Simulation summary

Calculations on Te [Pm-3m] (at 6 GPa) with PBEsol+D3(BJ) yield a V/N of 27.8 Å3/atom. In experiments on Te (P3121) at ambient pressure, the volume is 33.94 Å³/atom (diffraction).